DFT results

a Hg2MgSeTe2(100) slab (I-4m2) (4.6 Å slab) was studied in PET-OMAD-S (machine-learned potential), where its specific surface energy equals 0.2 J/m^2. Within r²SCAN, Ag2Mg3Zn (P63/mmc) (remark: doubtful: the cell and its end members may not have kept one structure) is found to have a ΔH_mix relative to AgZn2 (P63/mmc) and AgMg2 (P63/mmc) of -64.68 meV/atom. NbW3S4Se4 (Cm) was studied in PET-OMAD-S (machine-learned potential) (remark: doubtful: it includes the strain energy of another functional's geometry), where its ΔHf equals -0.8 eV/atom. Within PBE+D3(BJ), an ultrathin sheet of LaYTe6 (Amm2) (1 layer thick) is found to have a cleaving energy of 0.4 J/m^2. Cs2PtCl6 (Fm-3m) was studied in GGA-PBE, where its volume per atom equals 33 Å^3/atom. In experiments on it, the volume is 29.41 Å³/atom (diffraction). Within PBE+D3(BJ), a Hg2ZnS2Se(11-20) slab (P3m1) (10.4 Å slab) is found to have an ionization energy of 5.6 eV. Within MACE-MPA-0 (machine-learned potential), a neutral Sn interstitial in α-PbO2-type SnO2 (Pbcn) (48-atom cell, O-rich) is found to have a defect formation enthalpy ΔHf of 10.7 eV. Within PBE+D4, cadmium at the indium position (next to 3 As and 1 Sb) in ordered In0.5Ga0.5As0.75Sb0.25 (Pm) (on 1 of 8 sublattice sites) (remark: doubtful) is found to have a substitution energy E_sub of 0.4 eV. The (100) surface of Zn2CdS3 (Cmc21) (17.8 Å film) was studied in GGA-PBE, where its ionization energy equals 6.2 eV. Within LDA, a Co3Se4(001) slab (C2/m) (10.6 Å slab) is found to have a net magnetic moment μ of 0.0 μ_B/atom. Within GGA-PBEsol, Sb substituting for Ge in SnGeSi2O8 (Cmmm) (1 in 4) (remark: doubtful) is found to have a substitution energy E_sub of 3.0 eV. a CaF2-type NiSi2(111) slab (9.3 Å slab) was studied in LDA, where its ⟨dNN⟩ equals 2.293 Å, its film thickness (nucleus to nucleus) equals 7.479 Å and its closest atom–atom distance equals 2.281 Å.